First-principles data

tetragonal CrB (I41/amd), +6.75% shear strain between [110] and [001]
functional: r2SCAN meta-GGA
nearest-neighbor distance averaged over all atoms: 1.933 Å
minimum distance from B to its nearest neighbors: 1.749 Å
distance from B to its farthest first-shell neighbor: 1.800 Å

Ag4CuInSn2 (Pm), -1% biaxial strain in the (010) plane
functional: r2SCAN meta-GGA
distance from Cu to its farthest first-shell neighbor: 3.418 Å
perpendicular strain ε_⊥ along the (010) normal: 1.113 %

orthorhombic ordered In0.5Ga0.5Se0.5Te0.5 (Ima2), +1.5% biaxial strain in the (001) plane
functional: DFT (PBE)
mean atomic volume: 29.7 Å³/atom

hexagonal ordered Sn1.5Si1.5N4 (P-6)
functional: HSE06@PBE
calculated band gap: 2.73 eV

antiperovskite MgCCo3, no spin
functional: DFT (PBE)
mean atomic volume: 10.7 Å³/atom

TiMo2NbS8 (P3m1), +2% biaxial strain in the (0001) plane
functional: PBE+D3(BJ)
mean atomic volume: 18.4 Å³/atom

trigonal ordered MoSe1.5Te0.5 (P3m1), +1.5% biaxial strain in the (0001) plane
functional: PBE+D3(BJ)
calculated min. direct gap: 0.957 eV
experiment: MoSe1.5Te0.5 (alloy, P63/mmc): optical gap = 1.42 eV (1 layer, photoluminescence peak)

cubic mercury telluride (HgTe) (Fm-3m), on the lattice of PbTe
functional: MS2
calculated band gap: 0.00 eV
experiment: unstrained HgTe (F-43m): band gap = 0 eV (a semimetal, at an unstated temperature)

molybdenum diselenide (MoSe2), nanosheet
functional: PET-OMAD-S (machine-learned potential)
min. optical phonon freq. at Γ (imag. as negative): 163.5 cm^-1

tetragonal Ag3Cl2F (I4/mmm)
functional: DFT (PBEsol)
mean atomic volume: 18.4 Å³/atom

rhombohedral BiNbLi2O6 (R3), -1% biaxial strain in the (0001) plane
functional: DFT (PBEsol)
perpendicular strain ε_⊥ along the (0001) normal: 0.399 %

Hf2Ni2Sn (P4/mbm)
functional: SevenNet-0 (machine-learned potential)
formation enthalpy: -0.59 eV per atom

tetragonal Sb2S2Te (I4/mmm)
functional: DFT-LDA
remark: doubtful
electronic DOS in a window of about ±0.2 eV centered on the Fermi energy: 0.154 states/eV per atom

nickel dioxide (NiO2), nanosheet, +1.5% biaxial strain in its plane
functional: PET-MAD-S 1.6 (machine-learned potential)
min. optical phonon freq. at Γ (imag. as negative): 515.0 cm^-1

rhombohedral ScSb3Te6 (R3m)
functional: DFT-LDA
calculated band gap: 0.26 eV

YAlO3 (Imma)
functional: DFT (PBEsol)
lattice constant a: 5.193 Å
unit-cell parameter b: 7.409 Å
unit cell dimension c: 5.238 Å
ρ: 5.402 g cm⁻³
nearest-neighbor distance averaged over all atoms: 1.955 Å
minimum distance from Y to its nearest neighbors: 2.218 Å
experiment: YAlO3 (orthorhombic perovskite, Pnma): density = 5.35 g/cm³

PbGeCTe, sheet
functional: DFT (PBE)
electronic DOS in a window of about ±0.2 eV centered on the Fermi energy: 0.226 states/eV per atom

monoclinic ordered Na0.5Li0.5IrO2 (P2/m), +1.2% biaxial strain in the (010) plane
functional: DFT (PBE)
calculated band gap: 1.24 eV

trigonal Cr2TiLi6F18 (P-3m1)
functional: PBE+U
formation enthalpy: -3.12 eV per atom

rhombohedral Ni3Co2Si10 (R-3m), +1.5% uniaxial strain along [0001]
functional: PET-OMat-S (machine-learned potential)
mean atomic volume: 13.1 Å³/atom

rhombohedral ordered Ti0.5Zr0.5O2 (R-3m)
functional: r2SCAN meta-GGA
calculated band gap: 2.17 eV
experiment: Ti0.5Zr0.5O2 (alloy, Pbcn): band gap = 3.65 eV (diffuse reflectance at room temperature)

Fe2Pt2PdNi (Cm)
functional: DFT (PBE)
magnetic moment per atom: 1.27 μB per atom

hexagonal BiRuZr (P-62m), at 8 GPa
functional: DFT (PBEsol)
electronic DOS in a window of about ±0.2 eV centered on the Fermi energy: 0.650 states/eV per atom

orthorhombic WTaHf (Imma), on the lattice of HfVW
functional: DFT (PBE)
electronic DOS in a window of about ±0.2 eV centered on the Fermi energy: 0.857 states/eV per atom

cubic ZnAgBe4 (F-43m)
functional: PET-OMat-S (machine-learned potential)
K_0: 120 GPa

monoclinic In2ScYN4 (Cm)
functional: SevenNet-l3i5 (machine-learned potential)
mean atomic volume: 13.1 Å³/atom

trigonal TiSi2TaC4 (P3m1)
functional: PET-OMAD-S (machine-learned potential)
formation enthalpy: -0.01 eV per atom

rhombohedral ScFeO3 (R32), on the lattice of FeGaO3
functional: DFT (PBEsol)
K_0: 249 GPa

tetragonal ordered Zr0.5Ti0.5S2 (P-4m2)
functional: PET-OMAD-S (machine-learned potential)
mean atomic volume: 18.8 Å³/atom

Cd2AsBr (P3m1), +1% biaxial strain in the (0001) plane
functional: DFT (PBEsol)
lattice constant a: 4.487 Å
unit cell dimension c: 7.072 Å
ρ: 5.112 g cm⁻³
nearest-neighbor distance averaged over all atoms: 2.638 Å
minimum distance from Cd to its nearest neighbors: 2.540 Å
distance from Cd to its farthest first-shell neighbor: 2.596 Å

orthorhombic AlAgCoSb (Pmn21)
functional: PET-OMat-S (machine-learned potential)
remark: without LO-TO splitting
highest phonon wavenumber at q = 0 (without LO–TO splitting): 321 cm^-1

Co2FeSi (Fm-3m)
functional: r2SCAN meta-GGA
average v_F: 8.492 10⁵ m/s
largest single-site spin moment (m_max): 3.090 μB
experiment: ordered moment = 2.6 μB (L2_1 full Heusler, for Fe, 300 K, XMCD at L2)